Computed values

| compound | space group | case | method | remark | calculated band gap Eg [eV] | measured |
|---|---|---|---|---|---|---|
| W₂TaS₄Te₂ | P3m1 | - | rev-vdW-DF2 | - | 0.00 | - |
| Sr₂NH | Fd3̄m | - | r2SCANh | - | 2.52 | - |
| intermetallic TiPt₂Al₅ | I4/mmm | ε_[100] = +1.2%, uniaxial | HSE06 | - | 0.00 | - |
| In3GaNAs3 | R3m | at 2 GPa | LDA | - | 0.00 | - |
| BaCa2InO4F | I4/mcm | - | DD-r2SCANH | - | 6.03 | - |
| vanadium cobalt silicide (VCoSi) | R3̄m | - | PBEsol | - | 0.16 | - |
| CuScTe2 | I-42d | - | r2SCAN | - | 1.18 | - |
| trirutile Ta₂VO₆ | - | (001)-plane biaxial strain: +1% | EV93 | not the ground state | 0.19 | - |
| α-GeTe | - | shear strain of +1.5% between the [11̄00] and [112̄0] directions | MS2 | - | 0.35 | unstrained GeTe (distorted rock salt, R3m): band gap = 0.6 eV |
| intermetallic Rh₃Tl₄ | R3̄m | - | HSE06 | - | 0.00 | - |
| intermetallic Fe₂PtPd₃Ir₂ | Pmmm | constrained to the Fe₂PtPd₃Ni₂ lattice | PBEsol+DMFT | - | 0.00 | - |
| indium gallium aluminum selenide (InGa₃Al₄Se₈) | P3m1 | - | HSE06+D3 | - | 1.60 | - |
| Cd₂Sn₂Se₃Te | P4mm | - | LDA | - | 0.00 | - |
| C₇H₇N₅O₂S | P1̄ | - | PBEsol+D3(BJ) | - | 3.64 | - |
| Mg₂Zn₆SeSTe₆ | Cm | constrained to the Cd₂Zn₆SeSTe₆ lattice | HSE06 | - | 2.13 | - |
| In2GaAl2N5 | I-4m2 | - | B3LYP | - | 2.54 | - |
| Sb₂Ga₂SSe₅ | P3̄m1 | ε_[112̄0] = -0.5%, uniaxial | HSE12s | - | 0.00 | - |
| MoB | I41/amd | at 10 GPa | PBEsol | - | 0.00 | MoB (α, I41/amd) at ambient pressure: band gap = 0 eV (metallic, no gap) |
| zinc cadmium tin oxide (Zn₂CdSnO₄) | Imm2 | - | HSE06 | - | 1.54 | - |
| SiGeO4 | P-3m1 | - | DD-r2SCANH | - | 6.99 | - |
| barium chromium oxide (Ba₃Cr₂O₈) | R3̄m | (101̄0)-plane biaxial strain: +2.25% | HSE06 | - | 2.16 | - |
| intermetallic Ti₃In₂ | R3̄m | - | LAK | doubtful | 0.00 | - |
| Ba₂OTe | P4/nmm | - | HSE06 | - | 2.66 | optical gap = 2.93 eV (for light polarised perpendicular to c, at an unstated temperature, by optical absorption, on a thin flake of a single crystal) |
| Ca₂Sc₃GaB₄O₁₄ | R3 | - | r2SCAN | - | 4.95 | - |